DFT results

the monoclinic wolframite-type cupric tungstate (0 1 0) surface (11.0 Å thick film) was studied in HSE06 (remark: not the ground state; doubtful: two programs disagree under PBEsol), where its magnetic moment equals 0.17 μB per atom.
Within PBEsol, the Bi1 Ga1 O4 (0 1 0) surface (Cmmm, No. 65) (10.1 Å thick film) is found to have a surface energy per unit area of 0.62 J m⁻².
Within HSE06, Li5 O5 Sb1 (C2/m, No. 12) is found to have a cell volume per atom of 9.7 Å³/atom. In experiments on it, the volume is 9.64 Å³/atom (diffraction).
In1 Pd14 Zr1 (P4/mmm, No. 123) was studied in PBEsol, where its density of states N(E) averaged over approximately E_F ± 0.4 eV equals 1.068 states/eV per atom.